{"compound": "hexagonal Mg3PtGa3Ge2", "space_group": "P-62m", "method": "r2SCAN+rVV10", "D(E) averaged from about 0.2 eV below to about 0.2 eV above E_F [states/eV per atom]": 0.160}
{"compound": "rhombohedral Pd3Si4", "space_group": "R-3m", "system": "+2.4% (0001) biaxial strain, out-of-plane dimension fixed", "method": "HLE17", "D(E) averaged from about 0.2 eV below to about 0.2 eV above E_F [states/eV per atom]": 0.389}
{"compound": "monoclinic Zn3AsCl3", "space_group": "Pm", "method": "PET-OMAD-S (machine-learned potential)", "remark": "without LO-TO splitting", "ω_max(Γ) [cm-1]": 305}
{"compound": "tetragonal Nb2TiMo", "space_group": "P4/mmm", "system": "-0.5% axial strain in the [001] direction", "method": "DFT (r2SCAN)", "avg. transverse strain ε_T [%]": 0.154}
{"compound": "cubic Cs2AuRhF6", "space_group": "Fm-3m", "method": "DFT (r2SCAN)", "median energy of optical transitions [eV]": 6.112}
{"compound": "monoclinic FePO4", "space_group": "C2", "expt.": "FePO4 (P3121): volume = 13.62 Å³/atom (173 K, diffraction)", "method": "DFT-PBEsol", "volume per atom [Å3/atom]": 17.2}
{"compound": "monoclinic HfZrVTe6", "space_group": "Cm", "system": "ferromagnetic (001) planes stacked antiferromagnetically", "method": "rVV10", "D(E) averaged from about 0.4 eV below to about 0.4 eV above E_F [states/eV per atom]": 0.534, "maximum local spin moment [μ_B]": 1.648}
{"compound": "cubic TaMoW2", "space_group": "Fm-3m", "method": "PET-MAD-S 1.6 (machine-learned potential)", "volume per atom [Å3/atom]": 16.3}
{"compound": "tetragonal IrAl8", "space_group": "I4/mmm", "system": "-2.25% (110) biaxial strain, out-of-plane dimension fixed", "method": "hybrid DFT (HSE06)", "theoretical E_gap [eV]": 0.00}
{"compound": "orthorhombic GeAsSe", "space_group": "Pnna", "system": "+1.5% axial strain in the [100] direction", "expt.": "unstrained GeAsSe (Pnna): volume = 24.94 Å³/atom (diffraction)", "method": "PET-MAD-S 1.6+D3(BJ) (machine-learned potential)", "volume per atom [Å3/atom]": 25.8}
{"compound": "monoclinic Fe5Co2Ni5", "space_group": "C2/m", "system": "shear strain of +1.12% between the [010] and [001] directions", "method": "DFT (r2SCAN)", "D(E) averaged from about 0.4 eV below to about 0.4 eV above E_F [states/eV per atom]": 0.647, "spin polarization near E_F [%]": -59.39, "maximum local spin moment [μ_B]": 3.044, "strain energy E_s [meV/atom]": 0.533, "shearing stress [GPa]": 1.361}
{"compound": "monoclinic Mo2S3", "space_group": "P21/m", "expt.": "volume = 16.48 Å³/atom (diffraction)", "method": "DFT-PBEsol", "volume per atom [Å3/atom]": 15.9}